Computed values

| crystal | space group | functional | mean atomic volume [Å³ per atom] | measured |
|---|---|---|---|---|
| NbC | P-6m2 | SevenNet-l3i5 (machine-learned potential) | 11.7 | NbC (Fm-3m): volume 11.16 Å³/atom (diffraction) |
| GaP | P42/mnm, No. 136 | PET-MAD-S 1.6 (machine-learned potential) | 21.3 | GaP (F-43m): volume 20.24 Å³/atom (diffraction) |
| CaZnGe2N4 | I-4, No. 82 | r2SCAN meta-GGA | 12.5 | - |
| Pd2AsTe | P21/c, No. 14 | r²SCAN+D3(BJ) | 19.3 | - |
| WMoSi2 | P4mm, No. 99 | DFT (PBEsol) | 13.8 | - |
| Sc2In2S | R-3m, No. 166 | r2SCAN meta-GGA | 22.6 | - |
| Mg4Pb4TeS3Se4 | P1 | DFT (PBEsol) | 23.9 | - |
| TaSn2S3TeSe2 | Cm, No. 8 | rev-vdW-DF2 | 25.1 | - |
| Ti2RhNiSb2 | R3m, No. 160 | DFT (PBEsol) | 17.8 | - |
| GeAs2 | Pbam, No. 55 | PET-OMat-S+D3(BJ) (machine-learned potential) | 22.6 | - |
| CuNiZn2Si | P2/m, No. 10 | DFT (PBEsol) | 13.1 | - |
| InGa4AsSb4 | R3m, No. 160 | PET-OMat-S (machine-learned potential) | 30.1 | - |
| Al2Ge2O7 | Fd-3m, No. 227 | HSE06 hybrid DFT | 9.2 | Al2Ge2O7 (C2/c): volume 11.39 Å³/atom (diffraction) |
| TaPd5Zn4 | P4/mmm, No. 123 | DFT (PBEsol) | 14.1 | - |
| ZrIr2 | Fd-3m | mBEEF | 16.2 | volume 16.61 Å³/atom (diffraction) |
| Po2Bi2Se | C2/m, No. 12 | PET-MAD-S 1.6+D3(BJ) (machine-learned potential) | 33.4 | - |
| CdPbTa2O7 | Imma, No. 74 | HSE06 hybrid DFT | 13.4 | - |
| Rb6TeSF2 | Fm-3m, No. 225 | DFT-LDA | 29.0 | - |
| RbAgS3 | C2/c, No. 15 | DFT (PBEsol) | 25.7 | - |
| La4B2O3N2 | Cm, No. 8 | DFT (PBEsol) | 14.2 | - |
| Cu2AlGaO4 | P2/m, No. 10 | DFT (PBEsol) | 10.4 | - |
| CsRbAg2Br6 | I-4m2, No. 119 | r2SCAN meta-GGA | 32.0 | - |
| AlB3N4 | R3m, No. 160 | HSE06 hybrid DFT | 6.9 | - |
| Sc3Ru2Ga | P4/mmm, No. 123 | DFT (PBEsol) | 16.7 | - |
| Sr2CdAs2 | Cmc21 | SevenNet-l3i5 (machine-learned potential) | 29.6 | volume 28.52 Å³/atom (150 K, diffraction) |
| Mg6Zn2Se5STe2 | Fmm2, No. 42 | HSE06 hybrid DFT | 26.5 | - |
| RuCo8 | I4/mmm | DFT (PBEsol) | 10.7 | - |
| Au4In2Sb | R-3m | PET-MAD-S 1.6 (machine-learned potential) | 22.2 | - |
| Sn2TeS6 | P-31m | r²SCAN+D3(BJ) | 23.7 | - |
| Ga6AlInSe4S4 | Cm, No. 8 | PET-MAD-S 1.6+D3(BJ) (machine-learned potential) | 23.5 | - |
| NaLuSeS | P2/m, No. 10 | HSE06 hybrid DFT | 23.4 | - |
| Cd3ZnHgSeTe4 | Pm, No. 6 | PET-MAD-S 1.6 (machine-learned potential) | 32.6 | - |